{"formula": "orthorhombic NaLiSc2Te4", "sg": "Cccm", "xc": "r2SCAN+rVV10", "mass per unit volume [g/cm3]": 4.86, "ΔE vs. competing phases [meV per atom]": 41, "cohesion energy [eV/atom]": 4.01}
{"formula": "triclinic Bi2O3", "sg": "P-1", "case": "NM calculation", "xc": "r2SCAN meta-GGA", "calculated smallest direct gap [eV]": 2.93, "measured": "Bi2O3 (β, tetragonal, P-421c): band gap = 2.58 eV"}
{"formula": "SrCuGe", "sg": "Pnma", "xc": "r2SCAN meta-GGA", "V/N [Å^3/atom]": 23.8}
{"formula": "B1 YTe", "case": "NM calculation", "xc": "r2SCAN meta-GGA", "formation enthalpy [eV/atom]": -1.52}
{"formula": "monoclinic PdAl4F15", "sg": "C2/c", "xc": "r2SCAN meta-GGA", "mass per unit volume [g/cm3]": 3.76, "ΔE vs. competing phases [meV per atom]": 20, "cohesion energy [eV/atom]": 4.96}
{"formula": "cubic V7Te", "sg": "Pm-3", "xc": "r2SCAN meta-GGA", "mass per unit volume [g/cm3]": 7.12, "ΔE vs. competing phases [meV per atom]": 57, "cohesion energy [eV/atom]": 4.47, "DOS at EF [per eV per atom]": 0.65}
{"formula": "CaHfO3", "sg": "R-3", "xc": "r2SCAN meta-GGA", "formation enthalpy [eV/atom]": -3.62, "measured": "CaHfO3 (Pnma): formation enthalpy = -425.1 kcal/mol (298 K)"}
{"formula": "hexagonal Be2HfN2", "sg": "P63/mmc", "xc": "r2SCAN meta-GGA", "V/N [Å^3/atom]": 8.4}
{"formula": "rhombohedral KBa7Bi3Se3", "sg": "R3", "xc": "r2SCAN meta-GGA", "elastic shear modulus [GPa]": 14, "Young's modulus [GPa]": 37}
{"formula": "BIG (Bi3Fe5O12)", "xc": "r2SCAN+U", "calculated Eg [eV]": 2.36}
{"formula": "triclinic CrZr31O15N33", "sg": "P1", "xc": "r2SCAN meta-GGA", "ΔE vs. competing phases [meV per atom]": 35}
{"formula": "orthorhombic YPb2Sn(010) surface", "sg": "Cmcm", "xc": "the study of adsorption in HSE06+D4 (starting from r2SCAN's structures)", "O* adsorption energy ΔE_ads (hybrid DFT, HSE06+D4) [eV]": 0.31}
{"formula": "trigonal Ti2SnO6", "sg": "P-31m", "xc": "r2SCAN meta-GGA", "formation enthalpy [eV/atom]": -2.79}
{"formula": "rhombohedral Cs2Pt3(0001) surface", "sg": "R-3m", "xc": "r2SCAN meta-GGA", "E_surf [J/m2]": 0.03}
{"formula": "tetragonal Li2PdAl", "sg": "P42/mmc", "xc": "r2SCAN meta-GGA", "K0 [GPa]": 74}
{"formula": "orthorhombic Na4MgWN4", "sg": "I222", "xc": "HSE06 hybrid DFT", "calculated smallest direct gap [eV]": 3.22, "mass per unit volume [g/cm3]": 3.99}
{"formula": "rhombohedral CoZr4(AsO4)6", "sg": "R-3", "xc": "r2SCAN+U", "V/N [Å^3/atom]": 15.3}
{"formula": "Ge2TeBr2", "sg": "R-3m", "xc": "rev-vdW-DF2", "total magnetic moment per atom [Bohr magnetons per atom]": 0.00}
{"formula": "tetragonal CuCd2ZnS4", "sg": "I-42m", "xc": "r2SCANh", "calculated smallest direct gap [eV]": 0.82, "mass per unit volume [g/cm3]": 4.59, "ΔE vs. competing phases [meV per atom]": 80}
{"formula": "tetragonal NiW2O6", "sg": "P42/mnm", "xc": "r2SCAN meta-GGA", "largest local moment [Bohr magnetons]": 1.54, "magnetization [T]": 0.00, "lowest energy among non-FM spin configurations, referenced to FM [meV per magnetic atom]": -11}
{"formula": "PdSe", "sg": "P42/m", "case": "neutral Se vacancy, Se-rich", "xc": "r2SCAN meta-GGA", "E_form [eV]": 2.96}
{"formula": "WRuPd", "sg": "R-3m", "xc": "DFT (PBEsol)", "K0 [GPa]": 276}
{"formula": "Ti6Au3Tl", "sg": "P-6m2", "xc": "r2SCAN+rVV10", "V/N [Å^3/atom]": 17.9}
{"formula": "O3-NaScO2", "xc": "r2SCAN meta-GGA", "K0 [GPa]": 115}
{"formula": "columbite-type NiV2O6", "xc": "r2SCAN+U+rVV10", "V/N [Å^3/atom]": 9.7, "measured": "NiV2O6 (P-1): volume = 10.88 Å³/atom (diffraction)"}
{"formula": "tetragonal Sc3Ni5B2(110) surface", "sg": "P4/mbm", "xc": "r2SCAN meta-GGA", "E_surf [J/m2]": 2.02}
{"formula": "Si32C31", "sg": "P-42m", "xc": "HSE06 hybrid DFT", "formation enthalpy [eV/atom]": -0.20}
{"formula": "CaLa2Al2TiO9", "sg": "P3c1", "xc": "r2SCAN meta-GGA", "elastic shear modulus [GPa]": 107, "Young's modulus [GPa]": 272}
{"formula": "orthorhombic YZr2Mo4Ge2Si2", "sg": "Immm", "xc": "r2SCAN meta-GGA", "formation enthalpy [eV/atom]": -0.61}
{"formula": "LiMg2InTe4", "sg": "I-42m", "xc": "r2SCAN+rVV10", "elastic shear modulus [GPa]": 12, "Young's modulus [GPa]": 33}
{"formula": "triclinic Cs2S4O13", "sg": "P-1", "xc": "r2SCAN+rVV10", "formation enthalpy [eV/atom]": -1.60}
{"formula": "monoclinic La2HfRuO6", "sg": "P21/c", "case": "neutral oxygen vacancy (VO)", "xc": "r2SCAN meta-GGA", "net magnetic moment of the vacancy supercell relative to the pristine supercell [Bohr magnetons]": 0.00}